DFT results

optB88-vdW predicts that digallium pentatelluride (Cmc2₁) has a mean atomic volume of 34 Å³/atom. DFT-PBEsol predicts that L12 Rh₃V (+0.75% uniaxial strain along [111]) has a mean atomic volume of 13 Å³/atom. Experiment gives unstrained Rh3V (Pm-3m) a volume of 13.55 Å³/atom (diffraction). DFT-HSE06 gives CuY₂Te (R3m) a mean atomic volume of 27 Å³/atom. DFT-PBEsol gives Sn₃Pb₃S₄Se₂ (P3m1) (-1% uniaxial strain along [0001]) a mean atomic volume of 25 Å³/atom. DFT-r2SCAN predicts that Hg₃Se₂Te (C2) has a mean atomic volume of 30 Å³/atom. SevenNet-l3i5 (machine-learned potential) predicts that ordered GaP₀.₂₅As₀.₂₅Sb₀.₅ (R3m) (at 3 GPa) has a mean atomic volume of 24 Å³/atom. Stillinger-Weber (force field) gives Hg₇S₂Se₂Te₃ (R3m) a mean atomic volume of 29 Å³/atom. optB88-vdW gives 3R-tantalum disulfide (+1% biaxial strain in the (0001) plane) a mean atomic volume of 20 Å³/atom. Measurements on unstrained TaS2 (Fmm2) find a volume of 35.06 Å³/atom (diffraction). vdW-DF3-opt1 gives L12 tantalum trialuminide a mean atomic volume of 16 Å³/atom. In the lab, TaAl3 (I4/mmm) shows a volume of 15.75 Å³/atom (293 K, diffraction). SCAN+rVV10 predicts that Zn₂Pd₂Sc (P3̄m1) (remark: doubtful: the cell isn't fully relaxed) has a mean atomic volume of 17 Å³/atom. DFT-r2SCAN predicts that MgLa3O (Pm-3m) has a mean atomic volume of 27 Å³/atom. DFT-r2SCAN gives Ge₅Si (Imm2) a mean atomic volume of 22 Å³/atom.